Task: estimate the DFT (PBEsol) result for MoW3O12 (Pm) (+0.8% biaxial strain in the (001) plane).
Answer: cell volume per atom 14.1 Å^3/atom

Q: What does DFT (PBEsol) give for MoNiPtTa (No. 47)?
A: The cell volume per atom is 14.4 Å^3/atom.

Q: What does DFT (PBEsol) give for CaAg5 (P6/mmm)?
A: The cell volume per atom is 20.1 Å^3/atom.

Task: estimate the DFT (PBEsol) result for AsCaCdH (No. 186) (under uniaxial strain of +1.5% in the [11-20] direction).
Answer: cell volume per atom 19.7 Å^3/atom

Task: estimate the HSE12s+SOC result for C2FHf3 (No. 164).
Answer: cell volume per atom 13.3 Å^3/atom

In the lab, CoHf (Pm-3m) shows a volume of 15.84 Å³/atom (diffraction).
Task: estimate the HISS result for CsCl-type CoHf (remark: not the ground state).
Answer: cell volume per atom 16.6 Å^3/atom

Q: What does r2SCAN+D3(BJ) give for KNaCuAs (Ama2)?
A: The cell volume per atom is 23.7 Å^3/atom.

Task: estimate the MACE-MPA-0 (machine-learned potential) result for AgNiSn (No. 129).
Answer: cell volume per atom 18.0 Å^3/atom

Q: What does DFT (PBEsol) give for Ag2CaMg2 (No. 139) (+2% isotropic strain within the (100) plane)?
A: The cell volume per atom is 22.9 Å^3/atom.

Task: estimate the r2SCAN+rVV10 result for La2NiGa3 (Pmm2).
Answer: cell volume per atom 22.3 Å^3/atom

Q: What does HSE06 hybrid DFT give for Co3PtSr2 (No. 166)?
A: The cell volume per atom is 20.3 Å^3/atom.

Q: What does DFT-LDA give for AgGeP (R3m)?
A: The cell volume per atom is 18.2 Å^3/atom.

In experiments on MoIr (Pmma), the volume is 14.64 Å³/atom (diffraction).
Q: What does DFT (PBEsol) give for MoIr (P4/mmm)?
A: The cell volume per atom is 14.5 Å^3/atom.

Q: What does DFT (PBEsol) give for CaRaSeTe (No. 160)?
A: The cell volume per atom is 34.5 Å^3/atom.

Task: estimate the DFT (PBEsol) result for Al4AsSb3 (P3m1) (+3% uniaxial strain along [0001]).
Answer: cell volume per atom 28.2 Å^3/atom

Q: What does DFT-LDA give for GaCl (Cmcm) (remark: doubtful: it relaxed to a cell whose proportions differ from the given one's by over 8%)?
A: The cell volume per atom is 23.7 Å^3/atom.

Measurements on AuSn4 (Aea2) find a volume of 24.84 Å³/atom (diffraction).
Task: estimate the r2SCAN+SOC result for η-AuSn4 (No. 68).
Answer: cell volume per atom 25.4 Å^3/atom

Q: What does vdW-DF2 give for MgNa2SiTe4 (No. 121)?
A: The cell volume per atom is 32.8 Å^3/atom.

Experimentally, unstrained NaS (R-3m) has a volume of 26.23 Å³/atom (diffraction).
Task: estimate the PET-OMat-S (machine-learned potential) result for β-NaS (+2% isotropic strain within the (0001) plane).
Answer: cell volume per atom 23.3 Å^3/atom

Task: estimate the r2SCAN meta-GGA result for ordered BeS0.5Se0.5 (No. 115) (under 3 GPa).
Answer: cell volume per atom 15.3 Å^3/atom

Q: What does optB86b-vdW give for NiTaW (No. 46)?
A: The cell volume per atom is 14.7 Å^3/atom.

Q: What does r2SCAN+SOC give for B3Ba4LiN6 (No. 229)?
A: The cell volume per atom is 17.3 Å^3/atom.

Q: What does DFT (PBEsol) give for Pt2CuAl (Fm-3m)?
A: The cell volume per atom is 13.6 Å^3/atom.

Q: What does r2SCAN+D3(BJ)-ATM give for C6MgN6O6Sr2 (No. 148)?
A: The cell volume per atom is 10.5 Å^3/atom.